| Crystal | Symmetry | Theory | Remark | Highest-frequency Γ mode without LO–TO splitting [cm^-1] | experimental value |
|---|---|---|---|---|---|
| Au2InNiO6 | C2/c | r2SCAN+U | without LO-TO splitting | 745 | - |
| BeMgP4Sn2 | I-4 | DFT (r2SCAN) | without LO-TO splitting | 520 | - |
| O1-CoO2 | - | r2SCAN+U+rVV10 | without LO-TO splitting | 602 | - |
| CaBiBS4 | C2/m | r2SCAN+rVV10 | without LO-TO splitting | 888 | - |
| BaMnF4 | Cmc21 | r2SCAN+U | without LO-TO splitting | 447 | - |
| Ca3HfO9Si2 | P21/c | DFT (r2SCAN) | without LO-TO splitting | 1051 | - |
| SnTa3 | Pm-3n | DFT (r2SCAN) | without LO-TO splitting | 199 | - |
| Bi3In3S8 | R-3m | r2SCAN+rVV10 | has imaginary modes; without LO-TO splitting | 284 | - |
| O5SSn | C2/c | DFT (r2SCAN) | without LO-TO splitting | 1156 | - |
| F6NaNiRb2 | I4/mmm | r2SCAN+U | has imaginary modes; without LO-TO splitting | 611 | - |
| Al(SeO4)F | C2/c | DFT (r2SCAN) | without LO-TO splitting | 971 | - |
| Cu2SeSiTe2 | Cmc21 | DFT (r2SCAN) | without LO-TO splitting | 364 | - |
| ClO3Tl | R3m | DFT (r2SCAN) | without LO-TO splitting | 929 | - |
| Cl6CsNaPa | P-31c | r2SCAN+rVV10 | has imaginary modes; without LO-TO splitting | 299 | - |
| GeIn2Li2Se6 | Cc | r2SCAN+rVV10 | without LO-TO splitting | 324 | - |
| GdAlO3 | R-3c | DFT (r2SCAN) | without LO-TO splitting | 775 | - |
| GeS3Sr | C2/m | r2SCAN+rVV10 | without LO-TO splitting | 443 | - |
| PSn3Zr5 | P63/mcm | DFT (r2SCAN) | without LO-TO splitting | 380 | - |
| AgCrSnS3 | Cmcm | DFT (r2SCAN) | without LO-TO splitting | 351 | - |
| AlMgO5P | P21/c | DFT (r2SCAN) | without LO-TO splitting | 1181 | - |
| O7Y2Zr2 | C2/m | DFT (r2SCAN) | without LO-TO splitting | 833 | - |
| O4Sr2Ti | P21/c | DFT (r2SCAN) | without LO-TO splitting | 801 | O4Sr2Ti (I4/mmm): highest zone-centre phonon 578 cm⁻¹ (powder, Raman) |
| xenotime O4PTb | - | DFT (r2SCAN) | without LO-TO splitting | 1055 | highest zone-centre phonon 1049 cm⁻¹ (zircon, single crystal, 298 K, highest Raman-active mode, B1g internal; 11 of 12 expected Raman modes observed, polarized Raman) |
| F4SnV | C2/c | r2SCAN+U | has imaginary modes; without LO-TO splitting | 426 | - |
| InSnSbSe | R3m | r2SCAN+rVV10 | without LO-TO splitting | 170 | - |
| BaYAgS3 | C2/m | r2SCAN+rVV10 | without LO-TO splitting | 295 | - |
| Zr9Mo4Co | P63/mmc | DFT (r2SCAN) | without LO-TO splitting | 245 | - |
| CrCu2GaO4 | P-3m1 | r2SCAN+U | without LO-TO splitting | 758 | - |
| CoCuMg14O16 | Pmmm | r2SCAN+U | has imaginary modes; without LO-TO splitting | 625 | - |
| Hg2O3Te | Pma2 | r2SCAN+rVV10 | has imaginary modes; without LO-TO splitting | 723 | - |
| AuK3Se2 | R-3c | r2SCAN+rVV10 | without LO-TO splitting | 239 | - |
| InO6PdTe | P42nm | DFT (r2SCAN) | has imaginary modes; without LO-TO splitting | 739 | - |